Lu₂IrGeTe (R3m, rhombohedral) was studied in r2SCAN, from the Fermi surface, where its average plasma frequency equals 3.30 eV. Zn₂PoO₃F₂ (P1̄, triclinic) was studied in r2SCAN+rVV10, where its volume per atom equals 13 A^3/atom. Within r²SCAN, BaCu₂As₄ (I4/mmm, tetragonal) is found to have a net magnetization of 0.0 μ_B/atom. SrPdCd₂ (Cmcm, orthorhombic) was studied in r2SCAN, from the optical spectrum, where its intraband plasma energy ħω_p equals 4.59 eV. spinel MgRh₂O₄ (Fd3̄m, cubic) was studied in r²SCAN, where its heat of formation equals -1.5 eV per atom. AgBrCl (C2/m) was studied in r2SCAN+rVV10, where its net magnetization equals 0.0 μ_B/atom. Within G0W0 with the Bethe-Salpeter equation (from r2SCAN), LaVO4 (P21/c) is found to have a lowest direct exciton energy (G0W0+BSE) of 4.32 eV and a calculated excitonic binding energy entering the optical bandgap of 1.52 eV. YGaAl (P6̄m2, hexagonal) was studied in r2SCAN, from the optical spectrum, where its intraband plasma energy ħω_p equals 4.67 eV. Within r²SCAN, Co₂Os₃Ir₄C (P3̄m1, trigonal) is found to have a TD-DFT reflectivity R at λ = 58.4 nm of 32.9 %, a TD-DFT reflectivity R at λ = 30.4 nm of 2.39 %, a TD-DFT optical penetration depth δp at λ = 58.4 nm of 3.6 nm and a TD-DFT optical penetration depth δp at λ = 30.4 nm of 15.1 nm. Within r²SCAN, LaNbO4 (P21/c) is found to have a calculated VBM–CBM gap of 3.7 eV. In the lab, LaNbO4 (monoclinic fergusonite, C2/c) shows a band gap of 4.35 eV (powder, UV-vis diffuse reflectance). CaAlSiH (P3m1, trigonal) was studied in r²SCAN, where its high-frequency dielectric constant ε∞ equals 12.10, its minimum optical phonon frequency at q = 0 equals 171 1/cm, its top of the phonon spectrum at Γ with the LO–TO correction applied equals 1380 1/cm and its average polar-mode frequency ⟨ω⟩ equals 214 1/cm. Within r²SCAN, Cs₂Cd₆As₅ (R3̄m, rhombohedral) is found to have a net transport spin polarization along the majority-spin direction of 0.0 %, a minimum plasma frequency over all directions of 0.45 eV, a highest Drude plasma frequency along any direction of 1.55 eV, a ρ × λ of 72.4 10⁻¹⁶ Ω m², a ρλ figure of merit along the optimum axis of 51.6 10⁻¹⁶ Ω m² and a resistivity times electron mean free path along the axis where the product is largest of 374.5 10⁻¹⁶ Ω m². Within r2SCAN, from the optical spectrum, AgBr₈ (C2/m, monoclinic) is found to have an intraband plasma energy ħω_p of 1.60 eV. ZrBCl (P3̄m1, trigonal) was studied in optB86b-vdW, where its crystal density equals 4.90 g cm⁻³, its formation energy ΔEcp relative to the most competing phases equals 0 meV per atom and its N(EF) equals 0.22 per eV per atom. Within r²SCAN, Li₃CuZn₅ (P3̄m1, trigonal) is found to have a volume per atom of 15 A^3/atom. Within HSE, LiAuC₂ (P6̄m2, hexagonal) is found to have a calculated minimum vertical gap between the valence and conduction bands of 2.51 eV. BaPt₂ (P4₃32, cubic) was studied in GGA-PBE, where its crystal density equals 10.58 g cm⁻³, its formation energy ΔEcp relative to the most competing phases equals 239 meV per atom, its cohesion energy equals 4.85 eV per atom and its N(EF) equals 1.00 per eV per atom. LaOsPtSi₂ (I4̄m2, tetragonal) was studied in r²SCAN, where its resistivity ρ at 300 K equals 17 micro-ohm cm. Within r2SCAN, averaged at 300 K, SmBiO2S (P3m1) is found to have an avg. mh* of 0.82 m0. Within HSE, Zn₄Al₄Mo₃O₁₆ (P6₃mc, hexagonal) is found to have a calculated VBM–CBM gap of 3.1 eV. Within r2SCAN+rVV10, NaLi4I5 (Cmc21) is found to have a volume per atom of 34 A^3/atom. Within derived from HSE06 and from the Bethe-Salpeter equation (on r2SCAN's bands), Ba₂YTaO₆ (Fm3̄m, cubic) is found to have a lowest singlet exciton energy (minimum HSE06 direct gap minus exciton binding energy) of 4.30 eV. Within r²SCAN, Li₄SrPt (P6/mmm, hexagonal) is found to have a net magnetization of 0.0 μ_B/atom. SbSBr (Pmmn) was studied in r2SCAN+D4, where its electron density-of-states effective mass equals 1.41 m0, its minimum CB to CB+1 separation ΔE_min around the CBM equals 0.00 eV, its effective electron mass mn* in the direction of lowest mass equals 0.04 m0, its m*e along the heaviest axis equals 4.32 m0, its interband spacing to the next-higher band at the electron band edge equals 0.00 eV and its m*_DOS,h equals 1.39 m0.